At the r²SCAN level, MgZnInSn (P3m1) shows a resistivity at 300 K of 24 μΩ cm.
According to r²SCAN, PdAg (Fd-3m) has a resistivity at 300 K of 4 μΩ cm.
At the GGA-PBEsol level, BaZnGa2Al (I-4m2) shows a resistivity at 300 K of 22 μΩ cm.
According to r²SCAN, TiNiCuAl (P-6m2) (in the unit cell of ZrNiCuAl) has a resistivity at 300 K of 100 μΩ cm.
According to GGA-PBEsol, TiNb2Ta2N5 (P3m1) has a resistivity at 300 K of 34 μΩ cm.
At the GGA-PBEsol level, Ti3W5 (Im-3m) shows a resistivity at 300 K of 16 μΩ cm.
According to GGA-PBEsol, WRh (P4/mmm) has a resistivity at 300 K of 7 μΩ cm.
According to GGA-PBEsol, CuPd (P3m1) has a resistivity at 300 K of 4 μΩ cm. In experiments on CuPd (Pm-3m), the resistivity is 5.48 μΩ cm (polycrystal, 295 K, resistometry).